Simulation summary

YSc4AlN6 (yttrium scandium aluminum nitride) [Pmmm] by PET-OMAD-S+D3(BJ) (machine-learned potential) => heat of formation -2.0 eV/atom
intermetallic V2Fe [Cmcm], with the lattice vectors of Ti2Fe by optB88-vdW => density of states within about 0.2 eV of the Fermi energy 1.200 states/eV per atom, spin polarization around the Fermi energy 38.65 %, highest spin magnetic moment among all atomic sites 1.056 μB
BaIn2SnO6 (barium indium tin oxide) [R3] by LDA => hole effective mass (harmonic mean over directions) 2.563 m0
HgZn4Te5 (mercury zinc telluride) [R3m] by Stillinger-Weber (force field) => cell volume per atom 29 A^3/atom
Hf3SnO8 [P-43m] by PBEsol => calculated smallest direct gap 3.969 eV
AgHgBiF6 (silver mercury bismuth fluoride) [P3] by SevenNet-l3i5 (machine-learned potential) => softest optical mode frequency at q = 0 (negative if unstable) 25.41 cm^-1
Ti2GeSi3 [P4/nmm] by HSE06 => density of states within about 0.4 eV of the Fermi energy 0.567 states/eV per atom
chalcopyrite MgSiP2 [I-42d] by r²SCAN => softest optical mode frequency at q = 0 (negative if unstable) 132.5 cm^-1, average high-frequency dielectric constant 7.715, mean long-wavelength refractive index 2.778 [observed: electronic permittivity 7.622 (single crystal, along c, ellipsometry)]
BaNb2F6 (barium niobium fluoride) [P-31m] by r²SCAN => highest phonon frequency at q = 0 for the cell used in the calculation 513.2 cm^-1
intermetallic La5YAu4Li2 [I4mm] by PBEsol => cell volume per atom 26 A^3/atom
intermetallic V6RhCo [Pm-3] by r²SCAN => ρ 7.548 g/cm3, average nearest-neighbor distance ⟨d_NN⟩ 2.382 angstrom, length of lattice vector a 4.685 angstrom, Co-site bond length averaged over the 12 nearest neighbours 2.610 angstrom
GeSn10C [P3m1] by rVV10 => cell volume per atom 33 A^3/atom
intermetallic WNbFe [Imma] by r²SCAN => calculated VBM–CBM gap 0.0 eV
ZnGa2Te4 (zinc gallium telluride) [R-3m] by HSE06+D3(BJ) => calculated smallest direct gap 0.853 eV [observed: ZnGa2Te4 (defect chalcopyrite, I-4): band gap 1.35 eV (298 K, structure assignment uncertain)]
Pb3CGe2 [I-4m2] by MACE-MPA-0 (machine-learned potential) => softest optical mode frequency at q = 0 (negative if unstable) 37.54 cm^-1
trigonal BaSi2 by PBEsol => cell volume per atom 24 A^3/atom [observed: volume 25.20 Å³/atom (diffraction)]
GaBP2 [P-4m2] by r²SCAN => softest optical mode frequency at q = 0 (negative if unstable) 183.0 cm^-1, κ_l,avg (300 K) 81.43 W/(m K), in-plane (⊥ c) lattice thermal conductivity at 300 K 89.31 W/(m K), κ_L along the c axis at 300 K 65.68 W/(m K), average lattice thermal conductivity of the isotopically pure crystal at 300 K 88.62 W/(m K)
intermetallic ZrSnPt6 [Fm-3m] by TM => cell volume per atom 16 A^3/atom
Ni3FeAl4 [P4/mmm] by r²SCAN => heat of formation -0.5 eV/atom
CuAu2AsTe4 [I-42m] by PBEsol => heat of formation 0.1 eV/atom
HgPb2ZnTe4 [C2/m], on the lattice of HgSn2ZnTe4 by HSE06 => density of states within about 0.2 eV of the Fermi energy 0.166 states/eV per atom
HfZrRh2As2 (hafnium zirconium rhodium arsenide) [R3m] by WC => electron effective mass 0.34 m0
MgPb2SnSe4 (magnesium lead tin selenide) [C2/m], under an applied pressure of 1 GPa by PET-OMat-S (machine-learned potential) (remark: without LO-TO splitting) => highest Γ-point phonon frequency 191 cm^-1
NaIn2GaI4 (sodium indium gallium iodide) [P2/m], +1.5% [001] uniaxial strain by r²SCAN => length of lattice vector a 8.157 angstrom, b 4.718 angstrom, c lattice constant 8.520 angstrom, ρ 4.444 g/cm3, average nearest-neighbor distance ⟨d_NN⟩ 3.329 angstrom, min. In–1NN distance 3.465 angstrom